{"formula": "ordered Sn0.5Si0.25Ge0.25Se2", "case": "isolated sheet", "xc": "r2SCAN+rVV10", "ionization potential [eV]": 6.07}
{"formula": "rhombohedral Ta2CS", "sg": "#166", "xc": "PBEsol", "elastic constant C13 [GPa]": 176.9, "elastic constant C33 [GPa]": 367.1, "elastic constant C44 [GPa]": 91.07, "Poisson's ratio (Hill average)": 0.301, "longitudinal speed of sound in a polycrystal [km/s]": 5.403, "transverse speed of sound in a polycrystal [km/s]": 2.884}
{"formula": "rhombohedral ordered CuGa0.25Al1.75", "sg": "#160", "xc": "MACE-MPA-0 (machine-learned potential)", "volume [Å³/atom]": 16.2}
{"formula": "orthorhombic VMn2Sn", "sg": "#40", "xc": "revPBE", "remark": "doubtful", "density of states at the Fermi level [states/eV per atom]": 0.732, "spin polarisation near the Fermi level [%]": 0.12, "largest spin moment on one atom [μB]": 2.124}
{"formula": "NbWS4", "case": "isolated sheet", "xc": "PBE", "work function [eV]": 5.93}
{"formula": "wurtzite GaN", "sg": "P63mc", "case": "+4.5% shear strain between [1-100] and [0001]", "xc": "GFN1-xTB (tight binding)", "lowest optical phonon at the zone centre (negative if imaginary) [cm⁻¹]": 96.86}
{"formula": "monoclinic Al6N5As", "sg": "#6", "xc": "PET-OMAD-S (machine-learned potential)", "formation energy [eV/atom]": -1.07}
{"formula": "orthorhombic ordered Sn0.75Si0.25O2", "sg": "#65", "case": "+3% axial strain in the [001] direction", "xc": "PW91", "volume [Å³/atom]": 11.7}
{"formula": "trigonal ordered W0.25Mo0.75N", "sg": "#164", "xc": "PET-OMAD-S (machine-learned potential)", "bulk modulus [GPa]": 352}
{"formula": "orthorhombic Ba2BiTaO6", "sg": "#38", "xc": "PBE", "lattice constant a [Å]": 8.395, "lattice constant b [Å]": 6.402, "lattice constant c [Å]": 6.534, "density [g/cm³]": 7.193, "mean distance to the nearest neighbour [Å]": 2.170}
{"formula": "tetragonal ordered CdSe0.5Te0.5", "sg": "#115", "xc": "r2SCAN", "volume [Å³/atom]": 32.0}
{"formula": "TaRhSe4", "case": "isolated sheet", "xc": "PBE", "work function [eV]": 4.94}
{"formula": "orthorhombic Sb3InO4Se2", "sg": "#38", "case": "under an applied pressure of 16 GPa", "xc": "r2SCAN+D3(BJ)", "density of states within about 0.2 eV of the Fermi level [states/eV per atom]": 0.049}
{"formula": "trigonal ZrSiC2", "sg": "#156", "xc": "PET-OMat-S (machine-learned potential)", "volume [Å³/atom]": 13.5}
{"formula": "ordered Mo0.75W0.25S2", "case": "isolated sheet, biaxially strained in plane by +1.6%", "xc": "LDA", "energy relative to the unstrained cell [meV/atom]": 7.366, "mean in-plane stress, positive in tension [N/m]": 2.754}
{"formula": "orthorhombic HfVTi2O8", "sg": "#65", "case": "-1.6% axial strain in the [100] direction", "xc": "SevenNet-0 (machine-learned potential)", "energy relative to the unstrained cell [meV/atom]": 2.907, "uniaxial stress, positive in tension [GPa]": -5.222}
{"formula": "tetragonal Pb3C2Ge", "sg": "#119", "xc": "PET-MAD-S 1.6 (machine-learned potential)", "lowest optical phonon at the zone centre (negative if imaginary) [cm⁻¹]": 28.85}
{"formula": "Mn3SnC", "sg": "Pm-3m", "xc": "LDA", "magnetic moment [μB/atom]": 0.63, "observed": "saturation moment per atom 0.234 μB (cubic antiperovskite, powder, 5 K, SQUID magnetization)"}
{"formula": "Al3As2Sb", "sg": "P3m1", "xc": "PBEsol", "volume [Å³/atom]": 25.0}
{"formula": "orthorhombic ordered Ba0.5Sr0.5ZrO3", "sg": "#25", "case": "-3% axial strain in the [001] direction", "xc": "PBEsol", "lattice constant a [Å]": 4.177, "lattice constant b [Å]": 8.352, "lattice constant c [Å]": 4.048, "density [g/cm³]": 5.919, "mean distance to the nearest neighbour [Å]": 2.222, "mean transverse strain [%]": 0.628}
{"formula": "orthorhombic Pd3AuCu4", "sg": "#25", "case": "-1% axial strain in the [001] direction", "xc": "PBEsol", "energy relative to the unstrained cell [meV/atom]": 0.719}
{"formula": "tetragonal Ba2TiRuO6", "sg": "#123", "case": "(001) plane strained biaxially by -3%", "xc": "LDA", "magnetic moment [μB/atom]": 0.00}
{"formula": "trigonal Ga2AlAs3", "sg": "#156", "case": "+1% axial strain in the [11-20] direction", "xc": "HSE06", "calculated smallest direct gap [eV]": 1.530}
{"formula": "tetragonal TlAlBi2", "sg": "#123", "xc": "PBE", "volume [Å³/atom]": 28.8}
{"formula": "GePb3C3Sn", "sg": "R3m", "xc": "TPSS", "remark": "doubtful: it includes the strain energy of another functional's geometry", "formation energy [eV/atom]": 1.06}
{"formula": "cubic CoGe", "sg": "#221", "xc": "r2SCAN", "formation energy [eV/atom]": 0.08}
{"formula": "SrPbSn2O6", "sg": "I-42m", "xc": "MACE-MPA-0 (machine-learned potential)", "volume [Å³/atom]": 13.8}
{"formula": "tetragonal Pb3Hf2ZrO9", "sg": "#123", "xc": "PBE", "remark": "doubtful", "hole mass (harmonic mean over directions) [m_e]": 1.737}
{"formula": "monoclinic Na4SiCS6", "sg": "#5", "xc": "PBE", "calculated band gap [eV]": 1.40}
{"formula": "orthorhombic ordered PtSn0.5Si0.5", "sg": "#31", "case": "(001) plane strained biaxially by -2%", "xc": "PBE", "density of states within about 0.2 eV of the Fermi level [states/eV per atom]": 0.270}
{"formula": "AuCuSn2", "sg": "P-3m1", "case": "-3.6% uniaxial strain along [0001], other dimensions held", "xc": "PET-OMAD-S (machine-learned potential)", "lowest optical phonon at the zone centre (negative if imaginary) [cm⁻¹]": 80.46}
{"formula": "Ti2CO", "sg": "R-3m", "case": "+1% biaxial strain in the (11-20) plane", "xc": "PBE", "volume [Å³/atom]": 10.2}